## tetragonal ordered Ta0.2Nb0.8Mo (No. 123)
r2SCAN results
atomic volume: 16.6 Å³ per atom

## CuSbS2 (C2/c)
r2SCAN results
atomic volume: 21.6 Å³ per atom
experimental value: CuSbS2 (Pnma): volume = 20.69 Å³/atom (diffraction)

## orthorhombic SnMnCaO4 (No. 74)
r2SCAN+U results
atomic volume: 13.7 Å³ per atom

## orthorhombic Ga5Zn3La2 (No. 72)
r2SCAN results
atomic volume: 19.6 Å³ per atom

## trigonal NiLi2O2 (No. 164)
r2SCAN+U results
atomic volume: 8.3 Å³ per atom
experimental value: NiLi2O2 (Immm): volume = 9.39 Å³/atom (diffraction)

## monoclinic Sr2VO9As2 (No. 9)
r2SCAN+U results
atomic volume: 13.0 Å³ per atom

## monoclinic TiCe8S17 (No. 12)
r2SCAN results
atomic volume: 23.0 Å³ per atom

## hexagonal Mo3Sr2As3 (No. 187)
r2SCAN results
atomic volume: 22.6 Å³ per atom

## HfCrGe2 (Pbam)
r2SCAN results
atomic volume: 16.1 Å³ per atom

## SrIrAs (P213)
r2SCAN results
atomic volume: 23.3 Å³ per atom

## rhombohedral GdKO2 (No. 166)
r2SCAN results
atomic volume: 16.6 Å³ per atom

## triclinic C18H18AuN6NaO2S6 (No. 2)
r2SCAN+rVV10 results
atomic volume: 11.7 Å³ per atom

## Sr2Pd12Si7 (P-6)
r2SCAN results
atomic volume: 16.0 Å³ per atom

## hexagonal NiFe (No. 194)
r2SCAN results
atomic volume: 11.2 Å³ per atom
experimental value: NiFe (P4/mmm): volume = 11.49 Å³/atom (diffraction)

## Y2RuSn2 (C2/m)
r2SCAN results
atomic volume: 24.2 Å³ per atom

## Rb2MnI2Cl4 (I4/mmm)
r2SCAN+U+rVV10 results
atomic volume: 30.7 Å³ per atom